We ran TPSS on VMn (Pm$\bar{3}$m) ([001]–[110] shear strain: +5.4%) and found that its average v$_F$ is 5.438 10⁵ m/s, its strain-induced change in total energy is 11.48 meV per atom and its shear stress component is 5.745 GPa. When Cs$_3$KV$_2$F$_{12}$ (P$\bar{4}$m2) is calculated with PBE+U, the E$_f$ is -3.18 eV atom⁻¹. We ran PBEsol on Pb3Ti2SnO9 (Pm) and found that its volume is 12.9 Å3/atom. When ordered Sn$_{0.25}$Si$_{0.25}$Ge$_{0.5}$ (Cm) (Cm-type order, 44% pairs of dissimilar atoms) is calculated with MACE-MPA-0 (machine-learned potential), the E − E(Cm order, 61% unlike pairs) is 8.988 meV per atom. When ordered In$_{0.5}$Ga$_{0.5}$N (P$\bar{4}$m2) (biaxially strained by -0.5% in the (001) plane) is calculated with PBEsol, the a is 3.320 Å, the unit-cell parameter c is 4.810 Å, the calculated density is 6.656 g cm⁻³, the average nearest-neighbor distance is 2.011 Å, the minimum first-shell distance around N is 1.970 Å and the maximum distance from N to its first-shell neighbors is 2.137 Å. When HfPbCSn (P3m1) is calculated with PBE, the density of states within about 0.2 eV of the Fermi energy is 0.583 states/eV per atom. When CdMn$_2$GeO$_5$ (P4/nmm) is calculated with PBE+U, the E$_f$ is -1.89 eV atom⁻¹. We ran GFN1-xTB (tight binding) on ordered In$_{0.75}$Al$_{0.25}$N (Pm) (biaxially strained by +3% in the (001) plane) and found that its volume is 16.6 Å3/atom. We ran PBE on AuPdCo$_2$Ge$_4$ (Pm) and found that its volume is 15.4 Å3/atom. We ran PBE on spinel ZnIn$_2$O$_4$ (Fd$\bar{3}$m) (-2.4% uniaxial strain parallel to [001]) and found that its volume is 13.2 Å3/atom. When BaSrTi2O6 (P4/mmm) is calculated with PET-OMAD-S (machine-learned potential) (remark: doubtful: the cells may differ in a second way, such as a distortion that only some of them made, so their differences needn't come from the stated change), the ΔE relative to the Pmm2 configuration is 4.379 meV per atom. When TlCl (Pm$\bar{3}$m) is calculated with r2SCAN, the a is 3.835 Å, the calculated density is 7.059 g cm⁻³ and the average nearest-neighbor distance is 3.321 Å. Measurements on it find a = 3.838 Å (CsCl type (B2)) and a density of 7 g/cm³ (CsCl type (B2)). We ran PBE on Ba$_2$Ge (Pnma) (+1% uniaxial strain parallel to [100]) and found that its maximum distance from Ba to its first-shell neighbors is 3.671 Å and its average lateral strain is -0.277 %. When RuNiAl$_2$ (P4/mmm) (-1.5% uniaxial strain parallel to [100]) is calculated with PET-OMat-S (machine-learned potential), the volume is 12.8 Å3/atom. When Be$_2$Sc (Fd$\bar{3}$m) (at 9 GPa) is calculated with PET-OMat-S (machine-learned potential), the volume is 11.8 Å3/atom. We ran r2SCAN on Sr$_2$Sc$_2$FeO$_6$ (P1) and found that its largest atomic spin magnetic moment is 3.990 μB. When SrGa2 (P6/mmm) (-4.5% uniaxial strain along [1-100]) is calculated with r2SCAN (remark: doubtful), the strain-induced change in total energy is 22.93 meV per atom. We ran PBEsol on KNiF$_3$ (P4/mmm) and found that its net magnetic moment μ is 0.00 Bohr magnetons per atom. When TaTe$_2$ (P6$_3$/mmc) is calculated with LDA, the density of states within about 0.2 eV of the Fermi energy is 0.750 states/eV per atom. When MgPb2TeO6 (Fm-3m) (-0.5% biaxial strain in the (001) plane) is calculated with CHGNet 0.3.0 (machine-learned potential) (remark: without LO-TO splitting), the highest Γ-point phonon frequency is 722 cm-1. Experimentally, unstrained MgPb2TeO6 (Fm-3m) has a highest zone-centre phonon of 761 cm⁻¹ (powder, Raman). We ran PBEsol on RbZrFeAs$_2$ (I$\bar{4}$m2) (↑↓↑↓ spin stacking of (001) planes) and found that its a is 4.194 Å, its unit-cell parameter c is 14.35 Å, its calculated density is 5.034 g cm⁻³ and its average nearest-neighbor distance is 2.785 Å. When alpha-Ti is calculated with SevenNet-0 (machine-learned potential) (remark: without LO-TO splitting), the highest Γ-point phonon frequency is 82 cm-1. When Ag (Im$\bar{3}$m) is calculated with RPBE, the density of states within about 0.2 eV of the Fermi energy is 0.278 states/eV per atom and the average v$_F$ is 13.82 10⁵ m/s. We ran PBE0 on Ga$_4$AlAs$_4$Sb (Imm2) (-1.2% uniaxial strain parallel to [001]) and found that its calculated lowest direct band-gap energy E$_{dir}$ is 1.389 eV.